{"compound": "BaTe3", "space_group": "P-421m", "system": "+2.4% uniaxial strain along [100]", "method": "DFT (PBEsol)", "computed minimum direct band gap [eV]": 0.757}
{"compound": "PbHg4SeTe4", "space_group": "R3m", "method": "HSE06 hybrid DFT", "computed minimum direct band gap [eV]": 0.219}
{"compound": "ordered Hf0.5Zr0.5GeO4", "space_group": "Amm2", "method": "DFT (PBE)", "computed minimum direct band gap [eV]": 1.039}
{"compound": "SnGeO2", "system": "sheet, +2.4% uniaxial strain along a shortest lattice vector", "method": "HSEsol", "computed minimum direct band gap [eV]": 4.016}
{"compound": "KO3Cl", "space_group": "R3m", "observed": "KO3Cl (P21/m): band gap 8.0 eV (reflection and photoemission yield spectra)", "method": "r2SCAN meta-GGA", "computed minimum direct band gap [eV]": 5.748}
{"compound": "NaLaTi2O6", "space_group": "P4/mmm", "method": "DFT (PBE)", "computed minimum direct band gap [eV]": 2.157}
{"compound": "anti-Ruddlesden-Popper Ca4Sb2O", "space_group": "I4/mmm", "system": "under biaxial strain of +1.6% in the (001) plane", "method": "HSE06@PBE", "computed minimum direct band gap [eV]": 2.056}
{"compound": "ordered AlAs0.5P0.5", "space_group": "P3m1", "system": "ε_biax = +3% in the (10-10) plane, all other strains zero", "method": "HSE06@PBE", "computed minimum direct band gap [eV]": 2.325}
{"compound": "Sc2Zn3Sb4", "space_group": "P-43m", "system": "external pressure of 1 GPa", "method": "r²SCAN+rVV10", "computed minimum direct band gap [eV]": 1.190}
{"compound": "ordered ZnSe0.5Te0.5", "space_group": "R3m", "observed": "ZnSe0.5Te0.5 (alloy, F-43m): band gap 2.12 eV", "method": "DFT (PBE)", "computed minimum direct band gap [eV]": 0.465}
{"compound": "MgZnCl4", "space_group": "C2/m", "system": "-0.8% biaxial strain in the (100) plane", "method": "DFT-LDA", "computed minimum direct band gap [eV]": 4.335}
{"compound": "ordered MgSe0.75S0.25", "space_group": "Pm-3m", "method": "PBE0@PBE", "computed minimum direct band gap [eV]": 3.446}
{"compound": "1T-SnSe2", "space_group": "P-3m1", "system": "+2% biaxial strain in the (0001) plane, other dimensions held", "observed": "unstrained SnSe2 (P-3m1): smallest direct gap 1.62 eV (optical measurement)", "method": "HSE06@PBE", "computed minimum direct band gap [eV]": 1.105}
{"compound": "ordered Sn1.5Ge1.5N4", "space_group": "Pm", "system": "under biaxial strain of +1.5% in the (001) plane", "method": "BLYP", "computed minimum direct band gap [eV]": 0.746}
{"compound": "MgPb2O3", "space_group": "P4mm", "method": "DFT-LDA", "computed minimum direct band gap [eV]": 1.857}
{"compound": "AlB2N3", "space_group": "P6_3/mmc", "system": "external pressure of 6 GPa", "method": "GLLB-SC", "computed minimum direct band gap [eV]": 4.408}
{"compound": "LaNbO4", "space_group": "Cmmm", "observed": "LaNbO4 (monoclinic fergusonite, C2/c): band gap 4.35 eV (powder, UV-vis diffuse reflectance)", "method": "mBJ", "computed minimum direct band gap [eV]": 3.273}
{"compound": "GeSe", "system": "sheet, +4.8% uniaxial strain along a shortest lattice vector, other dimensions held", "method": "DFT (PBE)", "computed minimum direct band gap [eV]": 1.070}
{"compound": "ordered Ga0.5Al0.5N", "space_group": "P3m1", "system": "-2.25% strain applied along the [11-20] axis", "method": "DFT (PBE)", "computed minimum direct band gap [eV]": 2.971}
{"compound": "ScAlO3", "space_group": "C2/m", "system": "under biaxial strain of -1.5% in the (001) plane", "method": "DFT (PBEsol)", "computed minimum direct band gap [eV]": 3.922}
{"compound": "CO2", "space_group": "P6_422", "method": "GW (G0W0 from PBE)", "computed minimum direct band gap [eV]": 9.406}
{"compound": "Al2B2N3As", "space_group": "Pmm2", "method": "r2SCAN meta-GGA", "computed minimum direct band gap [eV]": 1.707}
{"compound": "ordered In0.625Al0.375P0.875As0.125", "space_group": "Cm", "system": "under biaxial strain of -1.5% in the (001) plane", "method": "PBE0@PBE", "computed minimum direct band gap [eV]": 2.671}
{"compound": "Pb3ZrHf2O9", "space_group": "Cm", "method": "DFT (PBE)", "computed minimum direct band gap [eV]": 3.067}
{"compound": "YInSc5N7", "space_group": "Cm", "system": "under biaxial strain of -2% in the (001) plane", "method": "DFT (PBE)", "computed minimum direct band gap [eV]": 1.006}
{"compound": "ordered Ge0.5Si0.5O2", "space_group": "P321", "method": "PBE+D3", "computed minimum direct band gap [eV]": 4.021}
{"compound": "ordered Ga0.5Al0.5As0.5Sb0.5", "space_group": "R3m", "system": "under biaxial strain of -0.8% in the (0001) plane", "method": "HSE06@PBE", "computed minimum direct band gap [eV]": 0.904}
{"compound": "2H-ScCuO2", "system": "under biaxial strain of +1.6% in the (0001) plane", "observed": "unstrained ScCuO2 (3-layer polytype, R-3m): optical gap 3.88 eV (powder, UV-vis absorption spectra)", "method": "DFT (PBE)", "computed minimum direct band gap [eV]": 2.402}
{"compound": "InAl5As6", "space_group": "Pmm2", "method": "GW (G0W0 from PBE)", "computed minimum direct band gap [eV]": 1.760}
{"compound": "In4Te2SeS", "space_group": "P3m1", "system": "-3% biaxial strain in the (0001) plane", "method": "HSE06@PBE", "computed minimum direct band gap [eV]": 0.783}
{"compound": "ordered TiPtGe0.5Si0.5", "space_group": "R3m", "system": "under biaxial strain of +1% in the (11-20) plane", "method": "optB88-vdW", "computed minimum direct band gap [eV]": 1.202}
{"compound": "InAlPAs", "space_group": "Pmm2", "method": "PBEsol+D3(BJ)", "computed minimum direct band gap [eV]": 1.164}